PBE+U gives Sr3Cr2MoO9 in P63/mmc a net spin moment of 0.0 Bohr magnetons per atom.
DFT-PBEsol predicts that CoNa2GeO4 in #31 (spins alternating (001) planes) has a net spin moment of 0.0 Bohr magnetons per atom.
DFT-PBE gives CoCrY2O6 in #187 a net spin moment of 0.5 Bohr magnetons per atom.
DFT (r2SCAN) predicts that a sheet of VOBr (vanadium(III) oxide bromide) (+2% biaxial strain in its plane) has a net spin moment of 0.7 Bohr magnetons per atom.
DFT-PBE predicts that HfZrCrN3 in #156 (on the lattice of CrTiHfN3) has a net spin moment of 0.0 Bohr magnetons per atom.
DFT-PBE predicts that RuMnCoSi in F-43m has a net spin moment of 1.0 Bohr magnetons per atom. Experimentally, RuMnCoSi (alloy, Fm-3m) has a saturation moment per atom of 0.98 μB (3 K, vibrating sample magnetometry).
DFT-PBEsol predicts that MoTiSr2O6 in #87 (-1% biaxial strain in the (110) plane) has a net spin moment of 0.0 Bohr magnetons per atom.
LAK gives CuNiCl4 in Cmmm (on the lattice of CuFeCl4) a net spin moment of 0.3 Bohr magnetons per atom.